Computed values

antiperovskite Ca3SnO in Pm-3m by r²SCAN -> density 3.79 g cm⁻³, E_hull (compound itself excluded from the hull) -60 meV atom⁻¹, cohesive energy (E_coh) 4.28 eV/atom
EuO in Fm-3m by r²SCAN -> mean atomic volume 16.0 Å³/atom; vs lab value: volume = 17.01 Å³/atom (diffraction)
Nb3LaO9 in C2/m by r²SCAN -> total magnetic moment per atom 0.00 Bohr magnetons per atom
Hf5Y4N10 in C2/m by r²SCAN -> enthalpy of formation -1.90 eV/atom